SnGe3Se3Te (space group Pm); HSE; calculated E_g^dir: 1.030 eV
Zn2MgTe3 (space group P3m1); HSE06@PBE; calculated E_g^dir: 2.118 eV
Zr2HfBa3O9 (space group Cmmm); HSE06@PBE; calculated E_g^dir: 5.363 eV
InSc3YN5 (space group Cm); DFT-LDA; calculated E_g^dir: 1.225 eV
Al2LuYO6 (space group P-3m1), -0.8% (10-10) biaxial strain; AM05; calculated E_g^dir: 3.868 eV
Ga3AlO6 (space group Cm); HSE06@PBE; calculated E_g^dir: 4.512 eV [lab value: Al0.5Ga1.5O3 (alloy, monoclinic beta, C2/m): band gap 5.15 eV (film, XPS energy loss onset)]
GeBiSbTe4 (space group Cm); rev-vdW-DF2; calculated E_g^dir: 0.305 eV [lab value: GeBiSbTe4 (trigonal, R-3m): band gap 0.2 eV]
La2Se2HI (space group Pmm2), -1% (100) biaxial strain; r²SCAN; calculated E_g^dir: 0.746 eV